When Se substituting for S (site 1 of 3) in Cu3PS4 in Pmn21 (1 in 16) is calculated with r2SCAN, the theoretical largest gap near E_F is 1.295 eV and the theoretical HOMO-LUMO gap is 1.295 eV.
We ran DSH on a neutral P-on-As antisite (PAs) (next to 2 Al and 2 In) in In5AlP4As2 in Pm (24-atom cell) and found that its theoretical largest gap near E_F is 1.443 eV and its theoretical HOMO-LUMO gap is 1.443 eV.
When a neutral Br-on-Cl antisite (BrCl) in Cs2TeCl4Br2 in I4/mmm (36-atom cell) is calculated with HSE06, the theoretical largest gap near E_F is 3.029 eV and the theoretical HOMO-LUMO gap is 3.029 eV.
We ran HISS on Co2Ge3O8 in C2/m and found that its theoretical largest gap near E_F is 5.122 eV, its theoretical HOMO-LUMO gap is 5.122 eV and its maximum site-projected spin moment is 2.676 μB.
We ran r2SCAN on a substitutional Sc impurity at the Zr site (ScZr) in ordered Hf0.75Zr0.25O2 in I-42m (1 in 5) and found that its theoretical largest gap near E_F is 5.046 eV and its theoretical HOMO-LUMO gap is 0.000 eV.
When a neutral vacant O site (Va_O) in scheelite-type yttrium orthovanadate (24-atom cell) is calculated with HSE06 (remark: doubtful), the theoretical largest gap near E_F is 1.991 eV. Measurements on undoped YVO4 (zircon, I41/amd) find a band gap of 3.8 eV (single crystal, optical absorption and reflectance).
We ran r²SCAN+D3(BJ) on a neutral He interstitial (He_i) in RbHgGaF6 in P312 (27-atom cell) and found that its theoretical largest gap near E_F is 3.835 eV and its theoretical HOMO-LUMO gap is 3.835 eV.
We ran HISS on α-PbO2-type GeO2 in Pbcn and found that its theoretical largest gap near E_F is 5.636 eV and its theoretical HOMO-LUMO gap is 5.636 eV. When GeO2 (rutile, P42/mnm) is measured, the band gap is 4.68 eV.